Calculated properties

We ran GGA-PBE on trigonal GeSiCSn (space group P3m1) (-0.8% axial strain in the [11-20] direction) and found that its volume is 19 Å³ per atom.
We ran r²SCAN on HfZrSi3Ge (space group Cm) and found that its volume is 17 Å³ per atom.
We ran PET-MAD-S 1.6 (machine-learned potential) on orthorhombic SnSi2Ge3 (space group C222_1) and found that its volume is 24 Å³ per atom.
We ran GGA-PBE on monoclinic InP3O9 (space group Cc) (-1% equibiaxial strain in (001)) and found that its volume is 14 Å³ per atom. As measured, unstrained InP3O9 (Cc) has a volume of 13.12 Å³/atom (diffraction).
When cubic ordered ScSe0.75S0.25 (space group Pm-3m) is calculated with rev-vdW-DF2, the volume is 20 Å³ per atom.
We ran MACE-MPA-0 (machine-learned potential) on orthorhombic ZrSi2O6 (space group C222) and found that its volume is 17 Å³ per atom.
We ran GGA-PBEsol on hexagonal ordered Ta0.5Nb0.5Co2 (space group P-6m2) (ISPIN = 1) and found that its volume is 12 Å³ per atom.
When trigonal ordered WS0.5Se1.5 (space group P-3m1) (P-3m1-type order, 5% pairs of dissimilar atoms) is calculated with PBE+D3(BJ), the volume is 19 Å³ per atom.
We ran revTPSS on Al2PAs (space group P3m1) and found that its volume is 22 Å³ per atom.
We ran MACE-MPA-0 (machine-learned potential) on cubic Mg2Ni (space group Fm-3m) and found that its volume is 20 Å³ per atom. In experiments on Mg2Ni (P6222), the volume is 17.25 Å³/atom (diffraction).
When TaO2Cl (space group P4/mmm) is calculated with GGA-PBEsol, the volume is 18 Å³ per atom.
We ran SevenNet-l3i5 (machine-learned potential) on monoclinic HfZrGe2O8 (space group Pm) and found that its volume is 12 Å³ per atom.
When half-Heusler MnPtSn (space group F-43m) (at 12 GPa) is calculated with MACE-MPA-0 (machine-learned potential), the volume is 19 Å³ per atom. Experimentally, MnPtSn (F-43m) at ambient pressure has a volume of 20.48 Å³/atom (diffraction).
When orthorhombic Ga5AlP3As3 (space group Pmm2) (-1% axial strain in the [001] direction) is calculated with PET-OMat-S (machine-learned potential), the volume is 22 Å³ per atom.
We ran r2SCAN+D3(BJ) on PbGeBr6 (space group P312) and found that its volume is 35 Å³ per atom.
When orthorhombic Ca2MnF6 (space group Cmce) is calculated with PBE+U, the volume is 13 Å³ per atom.
We ran GGA-PBEsol on tetragonal Mg2HgZnS4 (space group P4mm) and found that its volume is 18 Å³ per atom.
We ran MACE-MPA-0 (machine-learned potential) on hexagonal RbNbNCl (space group P-6m2) and found that its volume is 18 Å³ per atom.
When monoclinic Ni2InSb (space group P2_1) (P = 4 GPa) is calculated with GGA-PBE, the volume is 16 Å³ per atom.
We ran SevenNet-0+D3(BJ) (machine-learned potential) on β-quartz GeO2 (space group P6_222) (P = 6 GPa) and found that its volume is 15 Å³ per atom. As measured, GeO2 (P42/mnm) at ambient pressure has a volume of 9.22 Å³/atom (diffraction).
When orthorhombic BiCrS2Br2 (space group Pmm2) (+1.2% axial strain in the [010] direction) is calculated with rev-vdW-DF2, the volume is 27 Å³ per atom.
When orthorhombic SnZrTi2O8 (space group Pmm2) (P = 3 GPa) is calculated with GGA-PBEsol, the volume is 10 Å³ per atom.
We ran GGA-PBEsol on monoclinic CoNi7SiGe7 (space group Cm) (+2.25% equibiaxial strain in (100)) and found that its volume is 13 Å³ per atom.
We ran PET-OMat-S (machine-learned potential) on orthorhombic AgAu2 (space group Immm) (-3% equibiaxial strain in (001)) and found that its volume is 18 Å³ per atom.
We ran r2SCAN+D3(BJ) on trigonal Y2Bi2AsCl (space group P3m1) and found that its volume is 30 Å³ per atom.
When cubic TiCo4Al (space group F-43m) is calculated with GGA-PBEsol, the volume is 11 Å³ per atom.
When tetragonal GeTe2 (space group P4_2/mnm) is calculated with GGA-PBE, the volume is 31 Å³ per atom.
When rock-salt HgS (P = 6 GPa) is calculated with GGA-PBE, the volume is 20 Å³ per atom. Measurements on HgS (F-43m) at ambient pressure find a volume of 25.05 Å³/atom (diffraction).
When 2H-AgCoO2 (space group P63/mmc) is calculated with MACE-MPA-0 (machine-learned potential), the volume is 12 Å³ per atom.
We ran GGA-PBE on orthorhombic LuScO3 (space group Pnma) and found that its volume is 12 Å³ per atom.
When cubic ordered Zr0.5Ti0.5 (space group Pm-3m) (P = 5 GPa) is calculated with GGA-PBE, the volume is 19 Å³ per atom.
We ran SevenNet-l3i5 (machine-learned potential) on tetragonal SnGeSeTe (space group P4mm) (+3% axial strain in the [100] direction) and found that its volume is 29 Å³ per atom.